Simulation summary

## B3N2Sb in P-6m2
rev-vdW-DF2 results
V/N: 12.5 Å3/atom

## NiHf6Sb2 in P-62m, +0.5% biaxial strain in the (0001) plane
PET-OMat-S (machine-learned potential) results
energy relative to the unstrained structure: 0.594 meV/atom
mean biaxial stress (tension positive): 0.891 GPa

## SiSn in Pm-3m
r²SCAN results
heat of formation: 0.67 eV atom⁻¹

## LuScAl2O6 in P3m1
SevenNet-l3i5 (machine-learned potential) results
V/N: 11.9 Å3/atom

## PtRuZrSi2 in I-4m2
GGA-PBE results
mass density: 9.329 g/cm³
mean nearest-neighbor separation: 2.491 Å
length of lattice vector a: 3.975 Å
lattice parameter c: 9.992 Å
average of the 4 shortest interatomic distances from the Pt site: 2.399 Å

## Fe3Co2Mn in P-3m1, +2% biaxial strain in the (10-10) plane
AM05 results
total magnetic moment per atom: 2.15 μ_B/atom

## PtCoGeSi in Pm
GGA-PBE results
length of lattice vector a: 5.367 Å
lattice parameter b: 3.528 Å
lattice parameter c: 6.062 Å
mass density: 10.26 g/cm³
mean nearest-neighbor separation: 2.384 Å
conventional unit cell angle β: 90.63 °

## MgCuW2O8 in P2
GGA-PBE results
heat of formation: -2.00 eV atom⁻¹

## SrGeCO in P3m1
r2SCAN+rVV10 results
V/N: 18.9 Å3/atom

## MgZnSc4O8 in F-43m
MACE-MPA-0 (machine-learned potential) results
Hill-averaged shear modulus GH: 70.24 GPa
Young's modulus (Voigt–Reuss–Hill average): 182.1 GPa
C11: 217.8 GPa
C12: 114.4 GPa
C44: 86.24 GPa

## ZnMnSeS in P3m1, -0.8% biaxial strain in the (0001) plane
MACE-MPA-0 (machine-learned potential) results
energy relative to the unstrained structure: 0.715 meV/atom
mean biaxial stress (tension positive): -0.624 GPa

## GaCuO2 in P3m1
HSE results
total magnetic moment per atom: 0.03 μ_B/atom

## rock-salt LaP
GGA-PBEsol results
V/N: 26.7 Å3/atom
expt.: volume = 27.34 Å³/atom (diffraction)

## Fe4Cr in C2/m, +3.6% uniaxial strain along [001], other dimensions held
GGA-PBEsol results
remark: doubtful
mean nearest-neighbor separation: 2.430 Å
minimum first-shell coordination distance d_min of Cr: 2.432 Å
largest Cr–ligand distance in the first coordination shell: 2.506 Å

## SnCdCa2Cl8 in P4mm
SevenNet-0+D3(BJ) (machine-learned potential) results
V/N: 26.8 Å3/atom

## rock-salt ZrN in Fm-3m
DFT-LDA results
V/N: 11.6 Å3/atom
expt.: volume = 11.99 Å³/atom (diffraction)

## Mn3Sn in P63/mmc, +1% biaxial strain in the (0001) plane
GGA-PBEsol results
total magnetic moment per atom: 1.26 μ_B/atom

## Zn6SeS2Te3 in P31m, -0.8% biaxial strain in the (0001) plane
Stillinger-Weber (force field) results
remark: without LO-TO splitting
ω_max(Γ): 418 cm⁻¹

## Al2YInN4 in P-42m, +1% biaxial strain in the (110) plane
GGA-PBE results
strain perpendicular to the (110) plane: -0.697 %

## SnSi4C3Ge2 in P3m1, at 5 GPa
GGA-PBEsol results
volume strain εV: -3.906 %

## thortveitite-type Cd2As2O7 in C2/m
r²SCAN results
V/N: 13.8 Å3/atom
expt.: volume = 13.55 Å³/atom (293 K, diffraction)

## Cu5Ag3O4 in C2
r²SCAN results
hole conductivity effective mass (directional harmonic mean): 0.564 m₀

## W2Re2SSe7 in Pm
rVV10 results
electronic density of states near the Fermi level (within about 0.4 eV): 0.391 states/eV per atom

## Ti3TaCo12 in R-3m, -1.2% biaxial strain in the (0001) plane
MACE-MPA-0 (machine-learned potential) results
energy relative to the unstrained structure: 4.607 meV/atom
mean biaxial stress (tension positive): -5.314 GPa